[PET-OMat-S (machine-learned potential)] Nb5C2N3 (space group R-3m): shear modulus (Hill average) = 123.7 GPa, Young's modulus (Hill average) = 323.2 GPa, elastic constant C11 = 428.7 GPa, elastic constant C12 = 181.2 GPa, elastic constant C13 = 221.0 GPa, elastic constant C33 = 401.5 GPa
[PET-OMAD-S (machine-learned potential)] GaAl2SbAs2 (space group P3m1): shear modulus (Hill average) = 32.71 GPa, Young's modulus (Hill average) = 82.85 GPa, elastic constant C11 = 106.3 GPa, elastic constant C12 = 36.15 GPa, elastic constant C13 = 31.47 GPa, elastic constant C33 = 121.8 GPa
[MACE-MPA-0 (machine-learned potential)] TaO (space group Pm-3m): shear modulus (Hill average) = 93.63 GPa, Young's modulus (Hill average) = 247.2 GPa, elastic constant C11 = 369.4 GPa, elastic constant C12 = 159.3 GPa, elastic constant C44 = 86.70 GPa, Poisson's ratio (Hill average) = 0.320
[SevenNet-l3i5 (machine-learned potential)] Cu2GaAlO4 (space group C2/m): shear modulus (Hill average) = 62.33 GPa, Young's modulus (Hill average) = 165.4 GPa
[PET-OMat-S (machine-learned potential)] MnCo8Ni (space group P3m1): shear modulus (Hill average) = 97.99 GPa, Young's modulus (Hill average) = 235.7 GPa, elastic constant C11 = 281.5 GPa, elastic constant C12 = 84.64 GPa, elastic constant C13 = 40.39 GPa, elastic constant C33 = 295.2 GPa
[PBEsol] B1 InN: shear modulus (Hill average) = 102.4 GPa, Young's modulus (Hill average) = 258.1 GPa, elastic constant C11 = 285.2 GPa, elastic constant C12 = 126.2 GPa, elastic constant C44 = 121.3 GPa, Poisson's ratio (Hill average) = 0.260
[MACE-MPA-0 (machine-learned potential)] CuGaBS4 (space group I-4): shear modulus (Hill average) = 27.51 GPa, Young's modulus (Hill average) = 69.81 GPa, elastic constant C11 = 82.64 GPa, elastic constant C12 = 53.66 GPa, elastic constant C13 = 30.76 GPa, elastic constant C33 = 67.32 GPa
[MACE-MPA-0 (machine-learned potential)] Fe6CoPtNi2 (space group P4mm): shear modulus (Hill average) = 59.27 GPa, Young's modulus (Hill average) = 160.6 GPa, elastic constant C11 = 255.1 GPa, elastic constant C12 = 114.2 GPa, elastic constant C13 = 179.7 GPa, elastic constant C33 = 205.9 GPa
[PBEsol] vacancy-ordered double perovskite Cs2TeCl6 (space group Fm-3m): shear modulus (Hill average) = 6.38 GPa, Young's modulus (Hill average) = 16.15 GPa, elastic constant C11 = 18.23 GPa, elastic constant C12 = 8.10 GPa, elastic constant C44 = 7.44 GPa
[MACE-MPA-0+D3(BJ) (machine-learned potential)] B4 MgSe: shear modulus (Hill average) = 16.34 GPa, Young's modulus (Hill average) = 44.25 GPa, elastic constant C11 = 74.50 GPa, elastic constant C12 = 43.72 GPa, elastic constant C13 = 36.20 GPa, elastic constant C33 = 74.94 GPa
[PBE] B3 AlSb: shear modulus (Hill average) = 28.95 GPa, Young's modulus (Hill average) = 72.64 GPa, elastic constant C11 = 76.54 GPa, elastic constant C12 = 35.73 GPa, elastic constant C44 = 36.59 GPa [experiment: shear modulus 31.1 GPa (zincblende, isotropic polycrystal average), Young's modulus 83 GPa (polycrystal, 298 K), C11 89.39 GPa (sphalerite, 300 K, ultrasonic wave propagation), C12 44.27 GPa (single crystal, 300 K), C44 41.6 GPa (300 K)]
[PBE+D3] ZnGeN2 (space group R3m): shear modulus (Hill average) = 72.62 GPa, Young's modulus (Hill average) = 186.9 GPa, elastic constant C11 = 257.5 GPa, elastic constant C12 = 108.0 GPa, elastic constant C13 = 71.48 GPa, elastic constant C33 = 296.7 GPa
[rigid-ion Morse (force field)] Zn2SnGeO6 (space group R3): shear modulus (Hill average) = 108.9 GPa, Young's modulus (Hill average) = 278.5 GPa, elastic constant C11 = 362.2 GPa, elastic constant C12 = 133.1 GPa, elastic constant C13 = 133.7 GPa, elastic constant C33 = 363.9 GPa
[PET-MAD-S 1.6 (machine-learned potential)] Li4SrSe2Cl2 (space group P4/mmm): shear modulus (Hill average) = 10.35 GPa, Young's modulus (Hill average) = 27.47 GPa, elastic constant C11 = 48.24 GPa, elastic constant C12 = 14.24 GPa, elastic constant C13 = 16.62 GPa, elastic constant C33 = 46.38 GPa
[SevenNet-0 (machine-learned potential)] Mg2GeSiO6 (space group R3): shear modulus (Hill average) = 93.72 GPa, Young's modulus (Hill average) = 238.8 GPa, elastic constant C11 = 357.4 GPa, elastic constant C12 = 140.2 GPa, elastic constant C13 = 78.88 GPa, elastic constant C33 = 293.9 GPa
[PET-MAD-S 1.6 (machine-learned potential)] half-Heusler YPdBi (space group F-43m): shear modulus (Hill average) = 37.00 GPa, Young's modulus (Hill average) = 96.87 GPa, elastic constant C11 = 123.9 GPa, elastic constant C12 = 64.97 GPa, elastic constant C44 = 43.09 GPa, Poisson's ratio (Hill average) = 0.309
[PET-OMat-S (machine-learned potential)] MoP (space group I41md), on the lattice of TaP: shear modulus (Hill average) = 87.37 GPa, Young's modulus (Hill average) = 216.0 GPa, elastic constant C11 = 248.6 GPa, elastic constant C12 = 87.48 GPa, elastic constant C13 = 83.37 GPa, elastic constant C33 = 224.0 GPa
[PET-OMat-S (machine-learned potential)] HfIr3 (space group Pm-3m): shear modulus (Hill average) = 156.6 GPa, Young's modulus (Hill average) = 393.8 GPa, elastic constant C11 = 415.0 GPa, elastic constant C12 = 198.7 GPa, elastic constant C44 = 200.6 GPa, Poisson's ratio (Hill average) = 0.258
[SevenNet-0 (machine-learned potential)] Sr2SnNbO6 (space group P4/mmm): shear modulus (Hill average) = 69.87 GPa, Young's modulus (Hill average) = 179.8 GPa, elastic constant C11 = 275.4 GPa, elastic constant C12 = 65.06 GPa, elastic constant C13 = 76.53 GPa, elastic constant C33 = 276.3 GPa
[MACE-MPA-0 (machine-learned potential)] Au2PdNiSi4 (space group Pm): shear modulus (Hill average) = 32.86 GPa, Young's modulus (Hill average) = 90.35 GPa, Poisson's ratio (Hill average) = 0.375, longitudinal speed of sound in a polycrystal = 4.219 km/s, transverse speed of sound in a polycrystal = 1.889 km/s, elastic Debye temperature = 256.5 K
[SevenNet-l3i5 (machine-learned potential)] Ba2SrZr3O9 (space group Pmm2): shear modulus (Hill average) = 79.25 GPa, Young's modulus (Hill average) = 200.7 GPa, Poisson's ratio (Hill average) = 0.266, longitudinal speed of sound in a polycrystal = 6.625 km/s, transverse speed of sound in a polycrystal = 3.739 km/s, elastic Debye temperature = 499.5 K
[GFN1-xTB (tight binding)] In2Ga4AlP7 (space group Imm2): shear modulus (Hill average) = 34.78 GPa, Young's modulus (Hill average) = 89.78 GPa, Poisson's ratio (Hill average) = 0.290, Vickers hardness (empirical estimate) = 5.252 GPa, longitudinal speed of sound in a polycrystal = 5.522 km/s, transverse speed of sound in a polycrystal = 3.000 km/s
[MACE-MPA-0 (machine-learned potential)] LaYAl2O6 (space group Fm-3m): shear modulus (Hill average) = 127.5 GPa, Young's modulus (Hill average) = 314.6 GPa, elastic constant C11 = 341.8 GPa, elastic constant C12 = 124.3 GPa, elastic constant C44 = 141.8 GPa
[r²SCAN] cubic GeTe: shear modulus (Hill average) = 46.19 GPa, Young's modulus (Hill average) = 107.5 GPa, elastic constant C11 = 163.6 GPa, elastic constant C12 = -1.98 GPa, elastic constant C44 = 30.60 GPa, Poisson's ratio (Hill average) = 0.163 [experiment: GeTe (R3m): shear modulus 20 GPa (resonant ultrasound spectroscopy at room temperature), Poisson's ratio 0.27 (resonant ultrasound spectroscopy at room temperature); GeTe (rhombohedral, R3m): Young's modulus 58.5 GPa (ceramic, 300 K, derived from ultrasonic sound velocities)]
[PBEsol] In2Ga3AlP6 (space group P3m1), with the lattice vectors of In2Ga3AlAs6: shear modulus (Hill average) = 38.41 GPa, Young's modulus (Hill average) = 89.38 GPa, elastic constant C11 = 98.64 GPa, elastic constant C12 = 19.04 GPa, elastic constant C13 = 13.15 GPa
[PBE+D3] Sb2O2BrI (space group P4mm): shear modulus (Hill average) = 14.45 GPa, Young's modulus (Hill average) = 38.71 GPa, elastic constant C11 = 112.9 GPa, elastic constant C12 = 50.83 GPa, elastic constant C13 = 20.07 GPa
[SevenNet-l3i5 (machine-learned potential)] Hf2Nb2Si3Ge (space group Pm): shear modulus (Hill average) = 65.73 GPa, Young's modulus (Hill average) = 172.7 GPa
[MACE-MPA-0 (machine-learned potential)] Hf2WC3 (space group I4/mmm): shear modulus (Hill average) = 209.2 GPa, Young's modulus (Hill average) = 518.1 GPa, elastic constant C11 = 611.0 GPa, elastic constant C12 = 214.6 GPa, elastic constant C13 = 156.2 GPa, elastic constant C33 = 692.6 GPa
[SevenNet-l3i5+D3(BJ) (machine-learned potential)] CuTaO3 (space group R-3c): shear modulus (Hill average) = 53.32 GPa, Young's modulus (Hill average) = 148.0 GPa, highest zone-centre vibration of the computed cell = 806.0 cm⁻¹, Poisson's ratio (Hill average) = 0.388, longitudinal speed of sound in a polycrystal = 5.769 km/s, transverse speed of sound in a polycrystal = 2.468 km/s
[SevenNet-0 (machine-learned potential)] ZrSi5C3Ge3 (space group P3m1): shear modulus (Hill average) = 26.44 GPa, Young's modulus (Hill average) = 73.69 GPa, elastic constant C11 = 140.6 GPa, elastic constant C12 = 77.85 GPa, elastic constant C13 = 108.7 GPa, elastic constant C33 = 220.5 GPa
[PBE] MgGeO3 ilmenite: shear modulus (Hill average) = 92.20 GPa, Young's modulus (Hill average) = 232.9 GPa, elastic constant C11 = 333.9 GPa, elastic constant C12 = 127.5 GPa, elastic constant C13 = 73.14 GPa
[MACE-MPA-0 (machine-learned potential)] BaPbNb2O6 (space group Fm-3m): shear modulus (Hill average) = 56.48 GPa, Young's modulus (Hill average) = 152.3 GPa, elastic constant C11 = 274.1 GPa, elastic constant C12 = 113.2 GPa, elastic constant C44 = 44.43 GPa, Poisson's ratio (Hill average) = 0.348